## ZnIn4P4Se (R3m), on the lattice of ZnIn4P4S
DFT (r2SCAN) results
harmonic mean of the directional hole effective masses: 0.227 m_e

## Co2Ni3Al3 (Amm2, orthorhombic), under 5 GPa pressure
DFT (PBEsol) results
magnetic moment per atom: 0.1 Bohr magnetons per atom

## Mg3SSe2 (Immm, orthorhombic)
DFT (r2SCAN) results
unit-cell parameter a: 3.797 Å
unit-cell parameter b: 5.380 Å
c: 11.41 Å
ρ_calc: 3.746 g/cm³
avg. NN distance rNN: 2.655 Å

## Co2IrNi3Ga2 (P-4m2, tetragonal)
DFT (PBEsol) results
N(E) within ~0.2 eV of EF: 0.832 states/eV per atom
spin polarisation in the vicinity of the Fermi level: -43.68 %
largest atomic spin magnetic moment: 1.438 μB
magneto-crystalline anisotropy energy (MAE) per volume (positive values favour an easy axis): -1.184 MJ/m³
orbital magnetic moment of the most magnetic element: 0.091 μB
Hill-averaged shear modulus GH: 86.66 GPa

## Sc2GeO5 (C2/c, monoclinic)
DFT (PBEsol) results
remark: without LO-TO splitting
highest optical phonon frequency at Γ: 823 cm^-1

## lutetium sulfide (Lu2S3) (Pnma, orthorhombic), +1% [001] uniaxial strain
HSEsol results
calculated smallest direct gap: 1.446 eV

## Bi2S2Se (Immm, orthorhombic)
revTPSS results
remark: doubtful
electron band mass: 0.18 m_e

## MnPt2Al (Cmmm)
DFT (PBEsol) results
remark: not the ground state
magnetic moment per atom: 1.0 Bohr magnetons per atom

## α-tungsten
PBEsol+SOC results
N(E) within ~0.2 eV of EF: 0.411 states/eV per atom
mean Fermi speed: 7.673 10⁵ m/s

## SrFeAlSe4 (P4/nbm)
WC results
N(E) within ~0.4 eV of EF: 0.420 states/eV per atom
spin polarisation in the vicinity of the Fermi level: -8.10 %
largest atomic spin magnetic moment: 3.307 μB

## Cs2LiScCl6 (Fm-3m, cubic)
DFT (r2SCAN) results
remark: doubtful
electron band mass: 2.69 m_e

## PdB (I4_1/amd, tetragonal), fixed CoB cell
r²SCAN-L results
calculated band gap: 0.0 eV

## ZrVN2 (P3m1, trigonal), (0001)-plane biaxial strain: +1%
DFT (r2SCAN) results
N(E) within ~0.4 eV of EF: 0.582 states/eV per atom
strain energy per atom: 2.691 meV atom⁻¹
half-trace of the in-plane stress tensor (compression negative): 4.314 GPa

## Ba2ScBiO6 (Fm-3m, cubic)
DD-r²SCANH results
calculated band gap: 4.2 eV

## RbMg4Sb3 (P4/mmm, tetragonal)
DFT (PBEsol) results
harmonic mean of the directional hole effective masses: 0.522 m_e
Hill-averaged shear modulus GH: 12.45 GPa
VRH Young's modulus: 31.67 GPa
elastic stiffness constant C11: 61.29 GPa
elastic stiffness constant C12: 9.68 GPa

## Ta5W3N6 (C2/m, monoclinic)
PET-OMat-S (machine-learned potential) results
V/N: 12 Å3/atom

## Rh2CoNiAl4 (P4mm)
hybrid DFT (HSE06) results
V/N: 13 Å3/atom

## Pd2Sn3 (P6_3/mmc, hexagonal), (10-10)-plane biaxial strain: -4.5%
r²SCAN+D3(BJ) results
V/N: 20 Å3/atom

## ordered Sn3.5Ge2.5C (Cm, monoclinic)
DFT (r2SCAN) results
avg. NN distance at the C site (4 neighbors): 2.189 Å

## ordered Cd0.5Hg0.25Zn0.25Te (Cm, monoclinic)
Stillinger-Weber (force field) results
V/N: 32 Å3/atom

## Ti4Pt2Si3Ge (Amm2)
hybrid DFT (HSE06) results
enthalpy of formation: -0.9 eV/atom

## AgAlGeO4 (C2)
HLE17 results
calculated band gap: 2.6 eV

## scheelite-type scandium vanadate (I4_1/a, tetragonal)
SevenNet-l3i5 (machine-learned potential) results
V/N: 11 Å3/atom
lab value: ScVO4 (I41/amd): volume 11.72 Å³/atom (diffraction)

## SrCa2Te3 (C2/c, monoclinic)
DFT (r2SCAN) results
remark: doubtful
electron band mass: 0.36 m_e